Simulation summary

crystal  symmetry  system  theory  remark  result  lab value
AgAl5S8  P4332  interstitial H  the study of a defect (r²SCAN, against HSE06's band edges)  -  defect's formation energy in mid-gap, under the growth that favours it 1.54 eV  -
(010) Li2In2GeSe6 surface  Cc  -  r²SCAN+rVV10  -  surface energy 0.46 J/m²  -
ReRuP  Pnma  -  r²SCAN  -  volume 13.2 Å³ per atom  -
(201) Sc2InGa2 surface  P4/mbm  -  r²SCAN  -  surface energy 1.14 J/m²  -
TiBr3  Fddd  (111) surface  r²SCAN  -  adsorption energy of whole H2O in r2SCAN -0.89 eV  -
(001) TaNiB2 surface  Pnma  spin polarisation off  r²SCAN  -  surface energy 2.95 J/m²  -
GeSeS  P21/c  -  DD-RSH-CAM with spin-orbit coupling  -  calculated excess of the least direct gap over the band gap by DD-RSH-CAM 0.18 eV  -
(112) Pt3Ga2Si4 surface  P4/mbm  -  r²SCAN  -  work function 4.71 eV  -
rutile HfO2  -  -  r²SCAN  -  volume 12.5 Å³ per atom  HfO2 (P21/c): volume 11.53 Å³/atom (diffraction)
(211) ZrMnNi4 surface  F-43m  -  r²SCAN  -  surface energy 2.33 J/m²  -
NH4RbAg2Cd2I8  P222  -  r²SCAN+rVV10  -  magnetic moment 0.00 μB per atom  -
Ba2TaAs3  Pnma  -  r²SCAN+rVV10  -  bulk modulus 44 GPa  -
Ba2Sr4La3W6N18  Immm  -  r²SCAN  -  formation energy -1.18 eV per atom  -
In3GaO6  Pmmn  -  r²SCAN  -  density 6.82 g/cm³; energy above competing phases 44 meV/atom; cohesive energy 4.57 eV/atom  -
Ba2LaYSnOS2  P4/nmm  -  r²SCAN+rVV10  -  formation energy -2.30 eV per atom  -
ScF3  Pm-3m  -  HSE06  -  magnetic moment 0.00 μB per atom  -
palmierite-type Sr3V2O8  -  neutral missing O atom (Va_O)  r²SCAN+U  -  change of the net moment by a vacancy 0.00 μB  -
KTa14Nb8Bi4  P4/mmm  -  r²SCAN  -  bulk modulus 71 GPa  -
Ba3(O2)4  Cmmm  -  r²SCAN+rVV10  -  volume 16.6 Å³ per atom  -
GaAlS3  Cc  -  r²SCAN+rVV10  -  formation energy -1.03 eV per atom  -
BiSbO3  P21  -  r²SCAN  -  calculated band gap 2.47 eV  -
La2TiVO6  P21/c  neutral O vacancy  r²SCAN  -  change of the net moment by a vacancy 0.00 μB  -
(011) τ7-Fe2Al3Si3 surface  -  spin polarisation off  r²SCAN  -  work function 4.48 eV  -
(100) RaSi2O5 surface  Pnma  -  r²SCAN  -  semilocal ionisation energy 5.10 eV; semilocal electron affinity -0.09 eV  -
SnGe  F-43m  -  r²SCAN  with spin-orbit coupling  energy above competing phases 31 meV/atom  -
(110) IrSiTe surface  Fdd2  -  r²SCAN+rVV10  -  surface energy 1.37 J/m²  -
La3BiS2  P-3m1  -  r²SCAN+rVV10  -  shear modulus 39 GPa; Young's modulus 100 GPa  -
Na2PdPtCuAg  Cm  -  r²SCAN  -  magnetic moment 0.00 μB per atom  -
Ta36CdSi17C18  P-6m2  -  r²SCAN  -  volume 13.8 Å³ per atom  -
Ca2Pd6B  Fm-3m  (331) surface  PBEsol  -  work function 3.98 eV  -
Sc4Pt7Si2  Pbam  -  r²SCAN  -  magnetic moment 0.00 μB per atom  -
Bi8GeV7O32  P1  -  HSE06  -  calculated band gap 1.28 eV  -